ilmenite-type MgSnO3 [R-3], (11-20) surface, 5.2 Å film | PBE+D3 | calculated E_g 2.1 eV [measured: MgSnO3 (phase not stated): optical gap = 3.38 eV (film, direct allowed, spray-deposited from 1:1 Mg:Sn solution, annealed at 500 C, Tauc plot)]
Sc₂BiAlO₆ (scandium bismuth aluminum oxide) [R3̄] | B3LYP | calculated E_g 4.4 eV
Al₂GeSiO₇ [Cm], (010) surface, 3.9 Å thick layer | PBE0@PBE | calculated E_g 3.8 eV
1T-platinum diselenide [P3̄m1], ultrathin sheet, thickness of 3 layers | SCAN (remark: doubtful: so small a gap may close between the k-points) | calculated E_g 0.1 eV [measured: PtSe2 (1T bilayer, P-3m1): band gap = 0.62 eV (few layers, film, 2 layers, scanning tunneling spectroscopy)]
MgBe₃O₄ (magnesium beryllium oxide) [Cm], (010) surface, 4.3 Å thick layer | HSE06@PBE | calculated E_g 5.2 eV
stishovite (silica), (100) surface, 8.4 Å thick layer | GGA-PBEsol | calculated E_g 4.7 eV [measured: bulk SiO2 (P42/mnm): optical gap = 8.75 eV (single crystal, 290 K, optical absorption threshold)]
silver chloride (AgCl), (001) slab, thickness ≈ 11 Å, Li substituted for the outermost Ag | r²SCAN | calculated E_g 2.6 eV
CdZnO2 [Pmn21], (100) surface, 8.5 Å film | PBEsol+D3(BJ) | calculated E_g 0.8 eV
SnGe [F-43m], (110) surface, 11.0 Å film, hydrogen-capped | GGA-PBE | calculated E_g 0.3 eV
wurtzite indium nitride | HSEsol | calculated E_g 0.6 eV [measured: band gap = 0.7 eV (wurtzite, 298 K, approximate)]
NiP [Pbca] | RPBE | calculated E_g 0.0 eV
MoSe2 [P21/m], sheet, 4 layers | DFT-LDA | calculated E_g 0.0 eV [measured: MoSe2 (2H, P63/mmc): optical gap = 1.35 eV (few layers, 3 layers, 300 K, photoluminescence)]